DFT results

TASK predicts that Fe3GaCd2 (P4/mmm) has a net magnetic moment μ of 1.38 μB per atom. DFT (PBEsol) gives Mn3FePd4 (P2/m) ((001) plane strained biaxially by +1%, remaining dimensions unchanged) a net magnetic moment μ of 2.03 μB per atom. OFR2 predicts that TaMnPd6 (P4/mmm) (at a pressure of 10 GPa) has a net magnetic moment μ of 0.57 μB per atom. PBEsol+SOC gives CoCd (P6/mmm) (↑↑↓ spin order) (remark: doubtful) a net magnetic moment μ of 0.15 μB per atom. r2SCAN meta-GGA gives Co7Cu (Fm-3m) (same cell size and shape as Pd7Cu) a net magnetic moment μ of 1.75 μB per atom. SCAN+rVV10 predicts that K2RuI6 (Fm-3m) has a net magnetic moment μ of 0.22 μB per atom. LDA (VWN) predicts that TiCoPtZn (F-43m) (remark: not the ground state) has a net magnetic moment μ of 0.20 μB per atom. PBEsol+U predicts that GdCr2Ge2 (I4/mmm) (same cell size and shape as NpCr2Ge2) has a net magnetic moment μ of 1.40 μB per atom. DFT (PBEsol) predicts that VPd3 (P63/mmc) has a net magnetic moment μ of 0.26 μB per atom. HSE06 hybrid DFT gives LaTiAl2O6 (P4/mmm) (same cell size and shape as LaYAl2O6) a net magnetic moment μ of 0.10 μB per atom. DFT-LDA gives Hf5Fe4Ga (P4/mmm) a net magnetic moment μ of 0.05 μB per atom. r2SCAN meta-GGA predicts that CoIn2 (Fm-3m) (on the lattice of PdIn2) has a net magnetic moment μ of 0.58 μB per atom. r²SCAN+rVV10 predicts that MnNiZn6 (I4/mmm) (at a pressure of 6 GPa) has a net magnetic moment μ of 0.00 μB per atom. DFT-LDA gives vanadium monoxide (P-62m) (same cell size and shape as TiO) a net magnetic moment μ of 0.37 μB per atom. DFT (PBEsol) predicts that HFeOSe (Pm) has a net magnetic moment μ of 0.02 μB per atom. DFT-LDA predicts that Ag2NiSnS4 (I-4) has a net magnetic moment μ of 0.00 μB per atom. r²SCAN+rVV10 predicts that YCr2AlO6 (R3) (R3 atomic arrangement with 50% mixed pairs) (remark: not the ground state) has a net magnetic moment μ of 0.60 μB per atom. MS0 predicts that γ-MnO2 (C2/m) (remark: not the ground state) has a net magnetic moment μ of 1.00 μB per atom. r²SCAN+D3(BJ) predicts that MnF6 (R-3) has a net magnetic moment μ of 0.14 μB per atom. r2SCAN meta-GGA predicts that Fe5Zn (Cmmm) has a net magnetic moment μ of 2.16 μB per atom. r2SCAN meta-GGA predicts that SrRhAg2F8 (I-4m2) (at a pressure of 8 GPa) has a net magnetic moment μ of 0.08 μB per atom. PBEsol+SOC predicts that Ca2Co3P (R-3m) has a net magnetic moment μ of 0.20 μB per atom. PBEsol+SOC predicts that CoNi2Ga (P4/mmm) has a net magnetic moment μ of 0.46 μB per atom. DFT (PBEsol) predicts that Pt4Mn3Fe (I4/mmm) (remark: not the ground state) has a net magnetic moment μ of 1.89 μB per atom. r²SCAN+D3(BJ) gives NbMo2Se4Te2 (P-6m2) (+0.8% [11-20] uniaxial strain) a net magnetic moment μ of 0.10 μB per atom. r2SCAN meta-GGA gives MnAl2Ge (Cmcm) (-1.5% biaxial strain in the (010) plane) a net magnetic moment μ of 0.21 μB per atom. PBEsol+SOC predicts that Mn2Rh3P (P-3m1) has a net magnetic moment μ of 1.55 μB per atom. Experiment gives unstrained Fe0.3Ni0.7 (alloy, Fm-3m) a saturation moment per atom of 1.26 μB (magnetisation). DFT (PBEsol) gives Fe3Ni7 (C2/m) (+3% biaxial strain in the (001) plane) a net magnetic moment μ of 1.28 μB per atom. HSE06 hybrid DFT predicts that SmO2 (C2/m) has a net magnetic moment μ of 1.67 μB per atom. DFT (PBEsol) predicts that FeCoNi3 (R3m) (at a pressure of 4 GPa) has a net magnetic moment μ of 1.18 μB per atom. r2SCAN meta-GGA predicts that Co2VSi2 (I4/mmm) (same cell size and shape as Co2ZrSi2) has a net magnetic moment μ of 0.58 μB per atom. DFT (PBEsol) gives Sr2RuFeO6 (C2/m) (+1% strain along [100], no Poisson relaxation) (remark: doubtful: two programs disagree under PBEsol) a net magnetic moment μ of 0.59 μB per atom.